Calculated properties

Co3 Ir1 Ru2 (P-3m1) by GGA-PBEsol => volume 12.2 Å³ per atom
Li3 O4 P1 (P-43n), lead-for-lithium substitution (Pb<sub>Li</sub>), 1 in every 12 substituted by GGA-PBE => calculated widest gap near the Fermi level 3.188 eV, calculated gap between filled and empty levels 1.013 eV [measured: undoped Li3 O4 P1 (Pnma): optical gap 8.37 eV (single crystal, 78 K, optical absorption edge at K = 100 cm-1)]
hexagonal GaTe (P63/mmc), sheet, 1 layer by PBE+D3 => ionization potential 5.31 eV [measured: GaTe (C2/m): ionisation energy 4.95 eV]
ordered Ta<sub>0.5</sub>Nb<sub>0.5</sub>P (Pc) by PET-OMat-S (machine-learned potential) (remark: without LO-TO splitting) => top optical phonon 395 cm⁻¹
Y3In2Al2GaN8 (Cm) by GGA-PBEsol => lattice constant a 21.09 Å, lattice constant b 3.214 Å, lattice constant c 5.656 Å
Co3 Ir1 (P-6m2), neutral cobalt monovacancy (V<sub>Co</sub>) (next to 9 Co and 3 Ir), Co-rich case, periodic cell with 36 atoms by r²SCAN (remark: doubtful: it includes the strain energy of another functional's geometry) => defect formation energy 1.73 eV
Al1 O6 Pb2 Ta1 (Fm-3m) by revPBE => energy of formation -2.03 eV per atom
Ag1 Ca1 Ni1 P2 (I-4m2), (100) slab, 6.1 Å thick film by GGA-PBEsol => surface energy 1.05 J/m²
S1 Se1 Si1 (P3m1), 2D sheet, 5-layer slab by r2SCAN+D3(BJ) => mean distance to the nearest neighbour 2.368 Å, height between the outermost atoms 26.77 Å, mean spacing of the layers 6.009 Å
ordered Hf<sub>0.5</sub>Zr<sub>0.5</sub>O<sub>2</sub> (Pmmn), (100) slab, 3.6 Å thick film by GGA-PBEsol => ionization potential 6.16 eV
C2 I2 La1 Y1 (Cm) by WC => density of states within about 0.2 eV of the Fermi level 0.282 states/eV per atom
WMoO6 (Pm) by r²SCAN (remark: doubtful) => mean electron mass 0.71 electron masses
Mg2Pb (Fm-3m), (110) surface, 19.6 Å film by r²SCAN => electron affinity 3.69 eV
CuPt-ordered InP<sub>0.5</sub>As<sub>0.5</sub>, (11-20) slab, 4.2 Å thick film by HSE06@PBE => ionization potential 5.61 eV
ordered GaAs<sub>0.75</sub>P<sub>0.25</sub> (P-43m), tellurium-for-phosphorus substitution (Te<sub>P</sub>), 1 in every 4 substituted by MS2 (remark: doubtful: it includes the strain energy of another functional's geometry) => substitution energy 1.30 eV
Cu2 Pd1 Sn1 (P2<sub>1</sub>/m), (010) slab, 6.6 Å thick film by r²SCAN => surface energy 1.06 J/m²